DFT results

At the HSE06 level, Cu2HgGeTe4 [I-4] shows a calculated least direct gap of 0.39 eV.
In experiments on ZnGa2O4 (Fd-3m), the density is 6.17 g/cm³ (spinel, single crystal). At the r2SCAN0 level, spinel ZnGa2O4 [Fd-3m] shows a calculated least direct gap of 5.94 eV, a calculated band gap with spin-orbit coupling of 5.73 eV, a density of 6.31 g/cm³ and an energy above competing phases of -57 meV/atom.
At the HSE06 level, CdMnGa4Se8 [P-4] shows a calculated least direct gap of 2.58 eV and a calculated band gap with spin-orbit coupling of 2.51 eV.
At the HSE06 level, Lu3AlO6 [R-3] shows a calculated least direct gap of 6.26 eV, a density of 8.65 g/cm³ and an energy above competing phases of 34 meV/atom.
At the PBE0 level, ordered Hf0.5Zr0.5O2 [P2_1/c] shows a calculated least direct gap of 6.19 eV, a density of 7.29 g/cm³ and an energy above competing phases of 43 meV/atom.
At the HSE06 level, Bi2Ge2S5 [Pnma] shows a calculated least direct gap of 1.66 eV.
At the HSE06 level, Mg4CdTe5 [P3m1] shows a calculated least direct gap of 2.44 eV, a density of 4.13 g/cm³ and an energy above competing phases of 2 meV/atom.
According to HSE06, Gd3InO6 [R-3] has a calculated least direct gap of 5.25 eV.
At the HSE06 level, ZnGaPS [R3m] shows a calculated least direct gap of 2.59 eV.
According to HSE06, Ga2Si2O7 [C2/c] has a calculated least direct gap of 5.98 eV.
According to HSE06, Li4NCl [R-3m] has a calculated least direct gap of 3.09 eV, a density of 1.72 g/cm³ and an energy above competing phases of -7 meV/atom.
At the HSE06 level, AgIn3As2Se2 [P-4m2] shows a calculated least direct gap of 0.45 eV.
According to HSE06, LuSe2 [C2/m] has a calculated least direct gap of 2.36 eV.
According to HSE06, MgHfO3 [R-3] has a calculated least direct gap of 6.80 eV, a density of 7.25 g/cm³ and an energy above competing phases of 55 meV/atom.
According to HSE06, RhTaO4 [I4_1md] has a calculated least direct gap of 2.75 eV.
According to HSE06, Mg2Ru3O8 [C2/m] has a calculated least direct gap of 0.99 eV.
At the HSE06 level, Cu2Al2TeSe3 [C2] shows a calculated least direct gap of 2.11 eV.
Measurements on Cu3PSe4 (Pmn21) find a band gap of 1.35 eV (optical band gap). At the HSE06 level, Cu3PSe4 [Pmn2_1] shows a calculated least direct gap of 1.07 eV and a calculated band gap with spin-orbit coupling of 1.01 eV.
At the r2SCAN0 level, double perovskite Ba2ZnWO6 shows a calculated least direct gap of 5.72 eV, a density of 7.79 g/cm³ and an energy above competing phases of -20 meV/atom.
According to HSE06, In2GeTe [I-42d] has a calculated least direct gap of 0.39 eV, a calculated band gap with spin-orbit coupling of 0.21 eV, a density of 5.45 g/cm³ and an energy above competing phases of 10 meV/atom.
Measurements on CaIn2O4 (Pnma) find a band gap of 3.88 eV (orthorhombic, powder, diffuse reflectance) and a band gap of 3.2 eV (powder, approximate, RuO2-loaded photocatalyst). According to HSE06, CaIn2O4 [Pnma] has a calculated least direct gap of 3.53 eV and a calculated band gap with spin-orbit coupling of 3.53 eV.
At the HSE06 level, Ca4Nb2O9 [P-3c1] shows a calculated least direct gap of 5.61 eV.
At the HSE06 level, ordered Bi2Te2.5S0.5 [Cm] shows a calculated least direct gap of 0.71 eV.
According to HSE06, AgAlSeS [I2_12_12_1] has a calculated least direct gap of 2.71 eV, a calculated band gap with spin-orbit coupling of 2.64 eV, a density of 4.43 g/cm³ and an energy above competing phases of 6 meV/atom.